Calculated properties

KNaAu$_{2}$Te$_{2}$ (potassium sodium gold telluride) in Amm2, orthorhombic (fixed KNaAu$_{2}$Se$_{2}$ cell) was studied in GW (G0W0 from HSE06), where its calculated E$_{g}$^dir equals 2.745 eV. Within MACE-MPA-0 (machine-learned potential), Cu$_{2}$CdSnS$_{2}$Te$_{2}$ in C2, monoclinic is found to have an incompressibility of 47 GPa. Within EAM (force field), intermetallic TaTiMo$_{10}$ in P-1, triclinic (remark: without LO-TO splitting) is found to have an ω$_{max}$(Γ) of 296 1/cm. Within PET-MAD-S 1.6 (machine-learned potential), rock-salt gallium(II) telluride in Fm-3m, cubic (under biaxial strain of +2.25% in the (001) plane) is found to have a cell volume per atom of 25.9 Å^3/atom. When unstrained GaTe (C2/m) is measured, the volume is 29.94 Å³/atom (diffraction).